DFT results

According to DFT (LDA), F6 In1 Mg1 in Fm-3m, cubic has a mean atomic volume of 16 A^3/atom.

According to DFT (LDA), gamma-TiAl (-2% uniaxial strain along [001]) has a mean atomic volume of 15 A^3/atom.

At the DFT (LDA) level, Cu1 La1 Ni1 Zn1 in R3m, rhombohedral shows a mean atomic volume of 17 A^3/atom.

According to MACE-MPA-0 (machine-learned potential), ordered Ga0.75Al0.25Sb0.25As0.75 in Amm2, orthorhombic has a mean atomic volume of 25 A^3/atom.

At the hybrid DFT (HSE06) level, C3 Ca3 Se1 in P-6m2, hexagonal shows a mean atomic volume of 19 A^3/atom.

At the hybrid DFT (HSE06) level, Be3 Se3 Te1 Zn1 in Pm, monoclinic shows a mean atomic volume of 20 A^3/atom.

According to DFT-PBEsol, Au1 Ba2 P1 in R3m, rhombohedral has a mean atomic volume of 35 A^3/atom.

In experiments on In1 Te1 (Fm-3m), the volume is 29.22 Å³/atom (diffraction). According to PET-OMat-S+D3(BJ) (machine-learned potential), In1 Te1 in R-3m, rhombohedral has a mean atomic volume of 35 A^3/atom.

At the r2SCAN+D3(BJ) level, SiCl3 in R-3 (at 6 GPa) shows a mean atomic volume of 22 A^3/atom.

According to DFT (r2SCAN), Be1 Mg3 S4 in Cm, monoclinic has a mean atomic volume of 20 A^3/atom.

At the r2SCAN+SOC level, Cu2SbTe in P-6m2 shows a mean atomic volume of 20 A^3/atom.

According to MACE-MPA-0 (machine-learned potential), NaBiTe2 in R-3m has a mean atomic volume of 34 A^3/atom.

According to HSE12s, HfNiAs in P63/mmc has a mean atomic volume of 15 A^3/atom.

At the PET-OMat-S (machine-learned potential) level, Ag2CuZn in C2/m shows a mean atomic volume of 16 A^3/atom.

At the DFT-PBEsol level, ordered Hf0.5Zr2.5Rh2Cu in I4mm, tetragonal shows a mean atomic volume of 17 A^3/atom.

According to AM05, Y2Pd2CdHgGe4 in C222 has a mean atomic volume of 19 A^3/atom.